{"compound": "Ba2TaMoN5", "space_group": "Cmc21", "method": "r2SCAN meta-GGA", "Bader partial charge averaged over Ba sites [e]": 1.48, "Bader partial charge averaged over Ta sites [e]": 2.41, "Bader partial charge averaged over Mo sites [e]": 2.14, "Bader partial charge averaged over N sites [e]": -1.50}
{"compound": "H3 La1 Pd2", "space_group": "Cc", "method": "r2SCAN meta-GGA", "hole effective mass at 17° from the c axis [mₑ]": 0.89, "hole effective mass along [010] [mₑ]": 1.1, "mh* (17° from a*) [mₑ]": 1.8}
{"compound": "Ir1 K4 O6", "space_group": "R-3c", "method": "r2SCAN meta-GGA", "NN Ir–O separation [Å]": 1.88, "NN K–O separation [Å]": 2.61}
{"compound": "Ge2 Pd1 Sr8", "space_group": "C2/m", "method": "r2SCAN meta-GGA", "imaginary part of the interband dielectric function at 0.5 eV": 33, "imaginary part of the interband dielectric function at 0.75 eV": 23, "imaginary part of the interband dielectric function at 1 eV": 21, "imaginary part of the interband dielectric function at 1.25 eV": 16, "imaginary part of the interband dielectric function at 1.5 eV": 16, "imaginary part of the interband dielectric function at 2 eV": 11}
{"compound": "post-perovskite aluminium oxide", "method": "r2SCAN meta-GGA", "remark": "elastically unstable", "single-crystal elastic constant C11 [GPa]": 699, "single-crystal elastic constant C12 [GPa]": 58.7, "single-crystal elastic constant C13 [GPa]": 128, "single-crystal elastic constant C22 [GPa]": 511, "single-crystal elastic constant C23 [GPa]": 98.7, "single-crystal elastic constant C33 [GPa]": 279}
{"compound": "WMo2", "space_group": "C2/m", "method": "r2SCAN meta-GGA", "optical reflectivity R at 450 nm [%]": 59, "optical reflectivity R at 550 nm [%]": 57, "optical reflectivity R at 633 nm [%]": 58, "optical reflectivity R at 650 nm [%]": 58}
{"compound": "Ni1 O6 Se1 Zn2", "space_group": "C2/c", "method": "r2SCAN+U", "mean atoms-in-molecules (AIM) basin volume for Zn [Å^3]": 10.2, "mean atoms-in-molecules (AIM) basin volume for Ni [Å^3]": 8.7, "mean atoms-in-molecules (AIM) basin volume for Se [Å^3]": 6.4, "mean atoms-in-molecules (AIM) basin volume for O [Å^3]": 11.6}
{"compound": "Mn4 O9 Ta2", "space_group": "P-3c1", "method": "HSE06 hybrid DFT", "calculated electronic band gap [eV]": 4.12, "observed": "band gap = 3.5 eV (powder, UV-vis diffuse reflectance)"}